Simulation summary

wurtzite aluminium nitride [P63mc, No. 186], P_N by HSE06 (remark: further charges may be stable) => E_ZPL (electron capture, initial charge +1) 4.65 eV, relaxation energy for electron capture in charge state +1 0.72 eV, mean phonon energy of the q → q − 1 electron-capture transition with q = +1 73 meV, lower bound to the Huang-Rhys S factor for electron capture at a centre in charge state +1 9.9, classical electron capture barrier for charge state +1 5.32 eV, free-to-bound emission peak (radiative electron capture, initial q = +1) 3.92 eV
GST-124 [R3m, No. 160], As_Ge, defect formation energy minimized over growth conditions by r2SCAN+rVV10 with HSE06 band edges (remark: further charges may be stable) => ΔEf(q = +1) with the Fermi energy at the VBM 0.46 eV, ΔEf(q = 0) with the Fermi energy at the VBM 0.86 eV
monoclinic HfO2 [P21/c], Ba on Hf's site next to Sr on Hf's site by PBE0 => ε(-2/-4) − Ev 2.58 eV
Cu2 O5 Ru1(10-1) surface [C2/m, No. 12], outermost layer O, subsurface O by r2SCAN => isotropic part of the surface stress tensor (positive for tension) 0.2 N/m
L21 YAg2In(111) surface, outermost layer a half layer of In, subsurface Ag by r2SCAN => γ_surf 1.27 J/m^2
B-ditantalum pentoxide [C2/c, No. 15], In_Ta by r2SCAN with HSE06 band edges (remark: further charges may be stable) => luminescence band width at 300 K for capture of an electron by the defect with charge -1 0.74 eV
corundum-type Mg4Ta2O9 [P-3c1, No. 165], Cl_O, 12g (0.03, 0.35, 0.92), in the defect's most favourable growth limit by r2SCAN with HSE06 band edges => formation energy for EF in the middle of the band gap 1.09 eV
Al1 Ge1 Sr1 Zn2(011) surface [Imm2, No. 44], outermost layer a half layer of Sr, subsurface Al by r2SCAN => E_vac − EF 2.50 eV
Ag1 Cu1 Ge1 Hg1 Te4(001) surface [I-4, No. 82], outermost layer 2 Te, subsurface AgCu by r2SCAN+rVV10 => E_vac − EF 5.24 eV
rutile GeO2 [P42/mnm], Ga on Ge's site next to Si on Ge's site by PBE0 => ε(+1/0) − Ev 0.41 eV, ε(0/-1) − Ev 0.73 eV
(GaxAl1−x)2O3 (x = 0.104) [R-3c, No. 167], random solid solution by r2SCAN => average volume per atom 8.6 Å³ per atom
Ga1 Ho1 Pd1(100) surface [Pnma, No. 62], outermost layer Ho, subsurface Ga by r2SCAN => E_vac − EF 2.85 eV
Pd3 Se8 Ta2 [Pbam, No. 55], self-trapped electron polaron by r2SCAN (remark: no self-trapped carrier was found) => E_trap 0.00 eV
boron monoselenide [P-3m1, No. 164] by r2SCAN+rVV10 => electron affinity (EA) of a single layer 2.67 eV, monolayer thickness t (top to bottom atomic plane) 3.52 angstrom, layer strain upon isolation from the bulk 0.0 %, d_interlayer (bulk) 7.17 angstrom, shortest interatomic distance between layers 4.11 angstrom
wurtzite cadmium monosulfide(10-10) surface, outermost layer CdS, subsurface CdS, from the bulk band edges by r2SCAN+rVV10 => ionization potential (IP) 6.35 eV [experiment: CdS (P63mc): ionisation energy = 7.26 eV (photoemission)]
yttrium sesquioxide [Ia-3, No. 206], migration of the Cl_O–Va_O pair, bixbyite, charge state +1 by HSE06 (remark: At the highest saddle the closed shell isn't the lowest electronic state; If the spin changes on the way, to 2 unpaired electrons, the barrier in r2SCAN could be as low as 2.29 eV) => migration barrier for 3D diffusion 2.50 eV, maximum E_saddle among steps that move the dopant 2.18 eV
Li1 O2 Pr1(001) surface [P21/c, No. 14], outermost layer O, subsurface LiPrO, from the bulk band edges by r2SCAN (remark: 4f levels left out) => electron affinity (EA) 1.68 eV
Mg2NiCu3 [R-3m], (01-12) surface, ending in 2 Cu over Mg and, on the other side, ending in Mg over NiCu by r2SCAN => average surface formation energy 1.55 J/m^2, average isotropic surface stress (positive = tensile) 1.1 N/m
Cd7 Hg1 Te8 [F-43m, No. 216] by r2SCAN+rVV10 => E_form -0.47 eV/atom
gallium sesquitelluride(001) surface [Cc, No. 9], outermost layer a half layer of Ga, subsurface Te and, on the other side, outermost layer a half layer of Ga, subsurface 2 Te by r2SCAN+rVV10 => average surface formation energy 0.70 J/m^2, average isotropic surface stress (positive = tensile) 0.4 N/m
Ag1 Cl1 O4 Pb4(110) surface [P4/n, No. 85], outermost layer Pb, subsurface O by r2SCAN+rVV10 => Δz of surface Pb (positive away from the slab center) -0.32 angstrom
Ba(BF4)2 [C2/m], interstitial H by DD-RSH-CAM => ε(+1/-1) − Ev 9.69 eV, Ec − ε(+1/-1) 5.61 eV
Hf1 O8 Zr3 [I-42m, No. 121], Nb_Hf by r2SCAN with HSE06 band edges => emission bandwidth at 300 K for hole capture by a center of charge 0 0.63 eV
Ga2 Ge1 La1 Pt1(112) surface [I4mm, No. 107], outermost layer Pt, subsurface LaGa2 by r2SCAN => E_vac − EF 3.97 eV